- Ba2Pd2In [C2/c], compare: mixture: GGA-PBEsol V_PBEsol 26.95 Å^3/atom, PBEsol formation enthalpy ΔHf at 0 K -0.593 eV atom⁻¹
- Mo3Ge4Si2 [Pnma], compare: mixture: GGA-PBEsol V_PBEsol 14.94 Å^3/atom, PBEsol formation enthalpy ΔHf at 0 K -0.358 eV atom⁻¹
- YIr2Si2 [P4/nmm], compare: structure: GGA-PBEsol V_PBEsol 16.35 Å^3/atom, PBEsol formation enthalpy ΔHf at 0 K -1.099 eV atom⁻¹ [expt.: volume = 16.12 Å³/atom (293 K, diffraction)]
- delafossite-type NdCuO2, compare: mixture: GGA-PBEsol (remark: 4f levels left out) V_PBEsol 16.93 Å^3/atom, PBEsol formation enthalpy ΔHf at 0 K -2.236 eV atom⁻¹ [expt.: volume = 16.99 Å³/atom (diffraction)]
- Pd3Pb [Pm-3m], compare: elements: GGA-PBEsol V_PBEsol 16.45 Å^3/atom, PBEsol formation enthalpy ΔHf at 0 K -0.304 eV atom⁻¹ [expt.: volume = 16.16 Å³/atom (diffraction), formation enthalpy = -118 kJ/mol (give or take 0.032, by direct synthesis calorimetry)]
- LiAl(CO3)2 [R-3], compare: mixture: GGA-PBEsol V_PBEsol 8.70 Å^3/atom, PBEsol formation enthalpy ΔHf at 0 K -2.021 eV atom⁻¹
- SrCN2 [I4/mcm], compare: structure: GGA-PBEsol V_PBEsol 13.61 Å^3/atom, PBEsol formation enthalpy ΔHf at 0 K -0.850 eV atom⁻¹ [expt.: SrCN2 (R-3m): volume = 17.12 Å³/atom (293 K, diffraction); SrCN2 (phase not stated): formation enthalpy = -72.5 kcal/mol (298 K)]
- YPd2Sb [Fm-3m], compare: mixture: GGA-PBEsol V_PBEsol 18.90 Å^3/atom, PBEsol formation enthalpy ΔHf at 0 K -0.877 eV atom⁻¹
- Ni7Cd2B7 [Cmcm], compare: mixture: GGA-PBEsol V_PBEsol 9.34 Å^3/atom, PBEsol formation enthalpy ΔHf at 0 K -0.237 eV atom⁻¹
- Li3P [Fm-3m], compare: structure: GGA-PBEsol V_PBEsol 12.79 Å^3/atom, PBEsol formation enthalpy ΔHf at 0 K -0.688 eV atom⁻¹ [expt.: Li3P (P63/mmc): volume = 14.63 Å³/atom (167 K, diffraction)]